C16H14CoN4O2S2 (P-1): theory against experiment

### Volume
| source | value | notes |
|---|---|---|
| experiment | 11.77 Å³/atom | 293 K, diffraction |
| r2SCAN+rVV10 | 10.73 Å³/atom | calculated |